We ran r²SCAN on ScCu4In (space group F-43m, #216) and found that its formation enthalpy is -0.3 eV/atom.
When rhombohedral germanium selenide (space group R3m, #160) is calculated with G0W0 with spin-orbit coupling, the calculated VBM–CBM gap is 0.6 eV. In experiments on GeSe (orthorhombic), the band gap is 1.2 eV (approximate value).
When Y2PtSn (space group Fm-3m) is calculated with r2SCAN+rVV10, the crystal density is 8.60 g cm⁻³, the E_hull (compound itself excluded from the hull) is 192 meV/atom, the E_coh is 5.48 eV/atom and the N(E_F) is 0.43 per eV per atom.
We ran vdW-DF-cx on NdRuCl (space group P-3m1, #164) (remark: 4f levels left out) and found that its calculated VBM–CBM gap is 0.0 eV.
We ran the RPA on formation and cohesion (on r2SCAN's orbitals) on chalcopyrite MgSnP2 (remark: from white Sn) and found that its formation energy in the random phase approximation is -0.45 eV/atom.
When SrCu2CdSn (space group Cm) (no spin) is calculated with r²SCAN, the modulus of rigidity (G) is 19.8 GPa and the modulus of elasticity is 53.3 GPa.
We ran r²SCAN on Ba2B2O5 (space group P21/c) and found that its crystal density is 4.38 g cm⁻³, its E_hull (compound itself excluded from the hull) is 4 meV/atom and its E_coh is 6.38 eV/atom.
We ran r²SCAN on Y4CoTe (space group R3m, #160) and found that its site magnetic moment (max.) is 1.14 μ_B, its magnetization is 0.00 T, its unsigned degree of spin polarisation at E_F is 1 % and its E(lowest non-FM order) − E(FM) is -20 meV per magnetic atom.
We ran HSE on NaSbTeO6 (space group P-31c, #163) and found that its calculated VBM–CBM gap is 4.4 eV.
We ran a photovoltaic cell's simulation (drift-diffusion, with HSE06's gap and AMSET on r2SCAN's bands) on Rb2SiAs2 (space group Ibam, #72) and found that its PCE under the lamp is 5.93 %, its FF under lamp light is 74 %, its I_sc per watt of incident lamp light is 119 mA/W and its open-circuit photovoltage under lamp light is 0.67 V.
We ran r²SCAN on MnCo2Sn3 (space group Cmmm, #65) and found that its formation enthalpy is 0.0 eV/atom.
When cotunnite-type SrH2 (space group Pnma) is calculated with r²SCAN, the formation enthalpy is -0.7 eV/atom. As measured, it has a formation enthalpy of -176 kJ/mol (298 K, calorimetry).
When w-aluminum nitride is calculated with r²SCAN, the V/N is 10 A^3/atom. As measured, it has a volume of 10.43 Å³/atom (diffraction).
We ran r2SCAN+U on InVF4 (space group C2/c, #15) and found that its magnetization M is 0.0 μB/atom.
We ran HSE on Lu2Fe3O7 (space group P63/mmc, #194) and found that its calculated minimum vertical gap between the valence and conduction bands is 0.54 eV.
We ran r2SCAN+rVV10 on Bi2SeS2 (space group Pnma, #62) and found that its incompressibility is 36 GPa.
When the (0001) surface plane of lithium niobite (LiNbO2) is calculated with r²SCAN, the surface energy γ is 1.1 J m-2.
When the (10-14) surface of magnesite (MgCO3) (space group R-3c) is calculated with r2SCAN+rVV10, the VBM depth below vacuum is 7.1 eV.
We ran r2SCAN+rVV10 on Dy2CuGe4O12 (space group P-1, #2) and found that its modulus of rigidity (G) is 45 GPa and its modulus of elasticity is 118 GPa.
When orthorhombic perovskite strontium hafnate (space group Pnma, #62) is calculated with G0W0@r2SCAN, before the exciton, the calculated E_g (G0W0, no excitonic correction) is 6.54 eV.
When CuRuO4 (space group Cmmm, #65) (double counting: following, bands: r2scan, kelvin: 600) is calculated with r2SCAN+DMFT at 600 K, paramagnetic, the gap in the paramagnetic DMFT spectral function is 0.0 eV, the DMFT mass enhancement is 1.33, the DMFT electronic specific heat coefficient per formula unit is 6.1 mJ/(mol K²), the largest long-lived local moment along one axis in paramagnetic DMFT is 0.17 μ_B and the largest instantaneous local magnetic moment along one axis from DMFT is 1.62 μ_B.
When Mn2RhC (space group P63/mmc, #194) is calculated with r²SCAN, the V/N is 11 A^3/atom.
When phosphonium bromide (space group P4/nmm, #129) is calculated with r2SCAN+rVV10, the V/N is 13 A^3/atom.
We ran the RPA on formation and cohesion (on r2SCAN's orbitals) on titanium tin carbide MAX phase (space group P63/mmc, #194) (remark: from hcp Ti and white Sn) and found that its formation energy in the random phase approximation is -0.79 eV/atom.
We ran r²SCAN on CaMgF4 (space group C2/c, #15) and found that its magnetization M is 0.0 μB/atom.
When Cu2MgSiTeSe3 (space group Cm, #8) is calculated with HSE, the calculated VBM–CBM gap is 1.8 eV.
We ran r²SCAN on BaBe(PO4)F (space group Cc, #9) and found that its magnetization M is 0.0 μB/atom.
We ran r²SCAN on CrFeAs (space group P-62m) and found that its V/N is 15 A^3/atom.
When Ca5Cu6O12 (space group P2/c) is calculated with r2SCAN+U, the magnetization M is 0.0 μB/atom.
We ran r2SCAN+rVV10 on K2V3Te6 (space group C2/m) and found that its crystal density is 5.00 g cm⁻³, its E_hull (compound itself excluded from the hull) is 21 meV/atom, its E_coh is 3.59 eV/atom and its N(E_F) is 0.34 per eV per atom.
We ran r²SCAN on Mn3Co4Ge (space group R-3m, #166) and found that its formation enthalpy is -0.2 eV/atom.
When Ce2Rh4Pt2B (space group I4/mmm) is calculated with r²SCAN, the magnetization M is 0.0 μB/atom.